Simulation summary

Rb₂CsNbO₄ (I4̄2m) by GW (G0W0@HSE06) => computed Eg^dir 5.653 eV
SnS (P63mc), at 1.5 GPa by HSE06 => computed Eg^dir 0.898 eV; vs observed: SnS (orthorhombic alpha, Pnma) at ambient pressure: smallest direct gap = 1.5 eV
Cd₃SSeTe (Imm2) by BLYP+D3(BJ) => computed Eg^dir 0.589 eV
C₆H₁₄N₄O₄S₂ (P1̄) by HSE06+D3 => computed Eg^dir 3.678 eV
MgGaF₅ (C2/c) by revM06 => computed Eg^dir 10.21 eV
CaZnCdSeO₆ (R3), constrained to the CaZnCdTeO₆ lattice by B3PW91 (remark: doubtful: a control may not isolate what it is meant to, or may not be quite as described) => computed Eg^dir 3.200 eV
SbSe₂ (C2/m), +3% biaxial strain parallel to (001) by HSE06+D3 => computed Eg^dir 1.582 eV, energy relative to the unstrained structure 6.342 meV atom⁻¹, average in-plane stress (tensile positive) 1.111 GPa
C₂Cl₄N₃P (Cmcm), at 1 GPa by evGW0@r2SCAN => computed Eg^dir 6.486 eV
In₂SnF₆ (Fm3̄m) by HSE06@PBE => computed Eg^dir 4.104 eV
hexagonal CaH₂, unrelaxed symmetry: Cmcm by PBEsol+D3 => computed Eg^dir 2.683 eV
PbGe₂Br₆ (C2/m) by HSE03 (remark: doubtful: the cells may differ in a second way, such as a distortion that only some of them made, so their differences needn't come from the stated change) => computed Eg^dir 3.926 eV
gamma-TaNO, [100]–[010] shear strain: +1.5% by HSE06 (remark: doubtful: the k-points may have missed a band edge, or a crossing of bands) => computed Eg^dir 3.607 eV; vs observed: unstrained TaNO (C2/m): smallest direct gap = 2.59 eV (powder, optical)